Simulation summary

According to r2SCAN+rVV10, a Cd(Sc) center (site 1 of 2) in rhombohedral Sc3GaO6 [R-3, no. 148] (1/12 substitution) (remark: doubtful: it includes the strain energy of another functional's geometry) has a substitutional energy of 8.66 eV. At the r2SCAN+D3(BJ) level, a two-dimensional structure of trigonal nickel gallium sulfide (NiGa2S4) [P-3m1, no. 164] (2L) (remark: not the ground state) shows a mean nearest-neighbor separation of 2.258 angstrom, a distance between the outermost atomic planes of 20.81 angstrom and an average spacing between adjacent layers of 11.99 angstrom. According to HSEsol, the (001) surface of tetragonal Mg4Sb2O [I4/mmm, no. 139] (14.4 Å thick film) has an EA of 4.25 eV. According to DFT-HSE06, a sheet of InTe has an EA of 3.63 eV. At the DFT-PBE level, the (100) surface of orthorhombic FeTeSe [Pmn21, no. 31] (7.4 Å thick film) (remark: doubtful: the k-mesh, or the interpolation on it, may be too coarse) shows a work function of 4.80 eV. According to PET-OMat-S (machine-learned potential), the (010) surface of TaAl [Cmmm] (19.0 Å film) has an E_surf of 1.87 J/m^2. According to DFT-r2SCAN, the (001) surface of orthorhombic Ta2NbV2C5 [Immm, no. 71] (23.0 Å thick film) has a density of states N(E) averaged over approximately EF ± 0.2 eV of 0.504 states/eV per atom. At the DFT-PBEsol level, the (0001) surface of hcp magnesium [P63/mmc, no. 194] (20.6 Å thick film) shows a work function of 3.73 eV. When it is measured, the work function is 3.84 eV (hcp, (0001) face).